First-principles data

SnPd2Ti [P4/mmm] was studied in PBEsol, where its volume equals 17 Å3/atom.

CrNi2S4 [I-42m] was studied in TASK, where its density of states within about 0.4 eV of the Fermi energy equals 0.765 states/eV per atom.

Ba6ZrSe2S6 [Fm-3m] was studied in revTPSS (remark: doubtful: it includes the strain energy of another functional's geometry), where its formation energy equals -2.1 eV/atom.

Within PBEsol, ordered Li2Sn0.5Si0.5S3 [Cm] (remark: doubtful) is found to have a harmonic mean of the directional hole effective masses of 1.462 m₀.

Experimentally, unstrained PdSi (Pnma) has a volume of 14.65 Å³/atom (diffraction). Within HSE06, MnP-type palladium monosilicide [Pnma] (-2.4% uniaxial strain along [001]) is found to have a volume of 15 Å3/atom.

ZrTiAu2Al2 [C2/m] was studied in EAM (force field) (remark: doubtful: it relaxed to a cell whose proportions differ from the given one's by over 8%), where its volume equals 19 Å3/atom.

AlHg2LiSe4 [I-4] (+2% biaxial strain in the (110) plane) was studied in PBEsol (remark: doubtful), where its static dielectric constant κ equals 15.

Within r²SCAN, NaK3SiCN4 [Cm] is found to have a max. Γ phonon freq. (computed cell) of 1971 1/cm.

Within r²SCAN, ZnPdPtHf [I-4m2] (remark: without LO-TO splitting) is found to have an ω_max(Γ) of 185 1/cm.

ordered In0.8Ga0.2P [I-4] was studied in PET-OMat-S (machine-learned potential), where its shear modulus (VRH average) equals 34.10 GPa, its polycrystalline Young's modulus (Hill) equals 86.32 GPa, its C11 equals 99.43 GPa, its C12 equals 38.58 GPa, its C13 equals 46.43 GPa and its C33 equals 91.43 GPa.

SnAuPd4 [C2] was studied in r2SCAN+SOC, where its density of states within about 0.4 eV of the Fermi energy equals 0.485 states/eV per atom.

Within optB86b-vdW, NiRuV [P-6m2] is found to have a volume of 12 Å3/atom.

Within PBEsol, ordered Ga0.25Al0.75P0.5Sb0.5 [R3m] is found to have a lowest zone-center optical phonon frequency (negative if imaginary) of 40.75 1/cm.

ordered W0.75Mo0.25SO [Pm] (-3% uniaxial strain along [100], other dimensions held) was studied in optB88-vdW, where its strain-induced change in total energy equals 15.13 meV atom⁻¹ and its uniaxial stress σ (positive in tension) equals -11.20 GPa.

Within PBEsol, CuHf [P4/nmm] is found to have a density of states within about 0.2 eV of the Fermi energy of 0.529 states/eV per atom, an average electron speed at the Fermi level of 4.917 10⁵ m/s, a shear modulus (VRH average) of 61.53 GPa, a polycrystalline Young's modulus (Hill) of 160.9 GPa, a C11 of 197.3 GPa and a C12 of 97.74 GPa.

Cu5Sr [F-43m] (on the lattice of SrAu5) was studied in PET-OMAD-S (machine-learned potential) (remark: without LO-TO splitting), where its ω_max(Γ) equals 120 1/cm.